Simulation summary

r²SCANh run on BaMn2As2 (barium manganese arsenide) (I4/mmm), geometry: r2SCAN finished: theoretical band gap = 1.14 eV; vs experiment: band gap = 0.86 eV (single crystal, infrared transmission)
HSE run on KAg2PS4 (I-42m) finished: theoretical band gap = 2.41 eV; vs experiment: band gap = 2.92 eV (powder, optical absorption edge)
vdW-DF-cx run on spinel cadmium indium sulfide finished: theoretical band gap = 1.17 eV; vs experiment: band gap = 2.28 eV (300 K, indirect, absorption)
B3LYP run on tetradymite-type Sb2Te2Se (R-3m) (remark: it relaxed far from the starting structure) finished: theoretical band gap = 1.36 eV; vs experiment: band gap = 0.34 eV (296 K, optical transmission)
PBE+D3 run on low-temperature argyrodite Ag8SnSe6 (remark: it relaxed far from the starting structure) finished: theoretical band gap = 0.00 eV; vs experiment: band gap = 0.82 eV
r²SCAN0 run on Rb2Cu2TiS4 (P42/mcm), geometry: r2SCAN finished: theoretical band gap = 3.49 eV; vs experiment: band gap = 2.19 eV (optical absorption)
HSE run on CaTaO2N (Pmc21), on the r2SCAN structure finished: theoretical band gap = 2.66 eV; vs experiment: CaTaO2N (perovskite, Pnma): band gap = 2.4 eV
r²SCANh run on SrMgSnSe4 (Fdd2) finished: theoretical band gap = 3.02 eV; vs experiment: SrMgSnSe4 (orthorhombic): band gap = 1.8 eV
PBE+D3 run on perovskite rubidium manganese fluoride finished: theoretical band gap = 2.83 eV
DD-RSH-CAM run on Tm2CdS4 thiospinel, geometry: r2SCAN (remark: 4f levels left out) finished: theoretical band gap = 2.69 eV; vs experiment: band gap = 2.4 eV (spinel)
B3LYP run on CsCl-type cesium iodide (Pm-3m), cell and ions relaxed in r2SCAN+rVV10 finished: theoretical band gap = 5.36 eV; vs experiment: band gap = 6.4 eV (B2 (CsCl type), at zero pressure)
DD-r²SCANH with spin-orbit coupling run on Pd(IO3)2 (palladium iodate) (Pbca), cell and ions relaxed in r2SCAN+rVV10 finished: theoretical band gap = 3.25 eV